Computed values

compound	space group	system	theory	remark	result	measured
Bi3Se4	R-3m	-	r²SCAN+rVV10	-	volume 29.1 Å³ per atom	volume 29.67 Å³/atom (diffraction)
MoPt2-type VPt2	Immm	(001) surface, 16.8 Å film	PBEsol	-	density of states within about 0.2 eV of the Fermi level 1.002 states/eV per atom	-
ordered ScAl0.5Ga0.5O3	R3	-	HSE06	-	calculated band gap 6.59 eV	-
Re2N(10-10) slab	P63/mmc	7.4 Å thick film	PBE	-	work function 5.45 eV	-
ordered Hg0.5Cd0.5Te	I-42d	-	PBEsol	-	density 6.871 g/cm³; mean distance to the nearest neighbour 2.813 Å; lattice constant a 6.498 Å; lattice constant c 13.01 Å; mean distance from Hg to its 4 nearest neighbours 2.818 Å	-
ordered AlP0.5Sb0.5(11-20) slab	R3m	8.2 Å thick film	r²SCAN	-	ionization potential 5.37 eV	-
NaAgO(110) slab	F-43m	3.9 Å thick film	PBEsol	-	electron affinity 4.02 eV	-
HfMoN2	P-6m2	-	PBEsol	-	density of states within about 0.4 eV of the Fermi level 0.544 states/eV per atom	-
Si5GeP6	-	2D sheet	HSE06@PBE	doubtful: the result may have an error that comes from the set-up or the analysis	electron affinity 3.67 eV	-
diamond-cubic germanium(001) slab	Fd-3m	H-capped slab of thickness 15.6 Å	PBEsol	-	electron affinity 3.79 eV	-
cubic boron arsenide	F-43m	-	SCAN	-	calculated smallest direct gap 3.574 eV	smallest direct gap 4.12 eV (zinc blende, 300 K, spectroscopic ellipsometry)
CuPt-ordered In0.5Ga0.5As	-	-	PET-OMat-S (machine-learned potential)	-	energy of formation -0.26 eV per atom	-
WSSe	R3m	-	HSE06@PBE	-	calculated band gap 1.24 eV	WSSe (R3m): optical gap 1.77 eV (film, 1 layer, 295 K, micro-photoluminescence peak)
Li2HfN2(10-11) slab	P-3m1	5.0 Å thick film	PW91	-	electron affinity 0.60 eV	-
TaMoSe4	-	V_Ta (q = 0) defect in a sheet, vs. pure elements, 36 atoms/cell	PET-MAD-S 1.6 (machine-learned potential)	-	defect formation energy 5.88 eV	-
TiAuCu2(110) slab	P4/mmm	8.9 Å thick film	PBE	-	calculated band gap 0.00 eV	-
Be3MgO4	I-42m	-	r²SCAN	-	lattice constant a 4.032 Å; lattice constant c 7.801 Å	-
face-centered cubic palladium(110) slab	-	4.1 Å thick film	PBE	-	density of states within about 0.2 eV of the Fermi level 2.651 states/eV per atom	-
KO3Br(11-20) slab	R3m	17.8 Å thick film	r²SCAN	-	surface energy 0.20 J/m²	-
HfZrCN(100) slab	Pmn21	6.4 Å thick film	PBE	-	work function 3.55 eV	-
ZrMoWN3	Cmc21	-	BLYP	-	calculated band gap 0.00 eV	-
FeCo	-	(110) slab, slab thickness of about 8 Å	PBEsol	-	lattice constant a 2.799 Å; lattice constant b 3.958 Å; mean distance to the nearest neighbour 2.380 Å; height between the outermost atoms 5.989 Å	-
K2O6BrCl	R3m	Se substituting for Cl, 1 in 4	PBEsol	-	substitution energy -1.33 eV	-
PtNiGe2	Pmn21	-	rev-vdW-DF2	doubtful: it includes the strain energy of another functional's geometry	energy of formation -0.38 eV per atom	-